First-principles data

VSrF6 [R-3m], +1% biaxial strain in the (11-20) plane
functional: HSE06 hybrid DFT
remark: doubtful: the cells may differ in a second way, such as a distortion that only some of them made, so their differences needn't come from the stated change; without LO-TO splitting
highest-frequency Γ mode without LO–TO splitting: 644 cm^-1

ZrMoN [P4/nmm], -1% uniaxial strain along [110]
functional: r2SCAN meta-GGA
electrical resistivity at 300 K: 18.7 μΩ-cm

CuNiTi4 [P4/mmm]
functional: DFT-LDA
remark: without LO-TO splitting
highest-frequency Γ mode without LO–TO splitting: 330 cm^-1

Cs2K2SSe [P4mm]
functional: PET-OMat-S (machine-learned potential)
formation energy per atom: -0.93 eV atom⁻¹

BiAl2CuSe2 [I-4m2]
functional: TASK
computed minimum direct band gap: 0.882 eV

Ag2MgSiS4 [I-42m]
functional: vdW-DF3-opt1
remark: doubtful
directionally averaged hole effective mass (harmonic mean): 1.065 m0

Sb4SeS [P-1]
functional: optB88-vdW
remark: doubtful: it includes the strain energy of another functional's geometry
formation energy per atom: -0.04 eV atom⁻¹

CdRuSr2O6 [C2/m]
functional: r2SCAN meta-GGA
density: 5.992 g/cc
mean NN distance: 2.062 Å
lattice parameter a: 9.846 Å
cell length b: 5.693 Å
lattice constant c: 5.828 Å
interaxial angle β in the conventional cell: 124.7 degrees

cadmium orthosilicate (Cd2SiO4) [I-42m]
functional: r2SCAN meta-GGA
static dielectric constant ε_0: 7.2

ordered Cd0.4Zn0.6S [R3m]
functional: DFT-LDA
V/N: 20.8 Å3/atom

Li4RbCsBr6 [C2/m]
functional: PET-MAD-S 1.6 (machine-learned potential)
lowest q = 0 optical phonon frequency ν_opt (minus sign if imaginary): -26.39 cm^-1

AlPd2V [Fm-3m], on the lattice of VNi2Al
functional: DFT (PBEsol)
magnetization M: 0.00 Bohr magnetons per atom

SrSnO3 [Cmcm], +0.8% uniaxial strain along [100]
functional: r2SCAN meta-GGA
static dielectric constant ε_0: 12.0
measured: unstrained SrSnO3 (perovskite, Pnma): static permittivity = 18 (ceramic, 293 K, at 1 MHz)

YHSe2 [Pmn21]
functional: r2SCAN+rVV10
formation energy per atom: -1.37 eV atom⁻¹

tellurium (Te) [P3121]
functional: HSE06 hybrid DFT
V/N: 36.5 Å3/atom
measured: volume = 33.77 Å³/atom (diffraction)

Y2LuAlO6 [R-3], -1% biaxial strain in the (10-10) plane
functional: SevenNet-l3i5+D3(BJ) (machine-learned potential)
elastic strain energy: 1.972 meV atom⁻¹
avg. in-plane stress (+ = tension): -2.648 GPa